DFT results

(100) Cs4Fe5Ge4Si3O24 surface (P-1), on: anion
functional: r2SCAN+U
H adsorption energy at an anion site: -2.64 eV

PbS (Pnma)
functional: DFT-HSE06
theoretical band-gap energy: 1.7 eV
lab value: PbS (Fm-3m): band gap = 0.41 eV (powder, diffuse reflectance)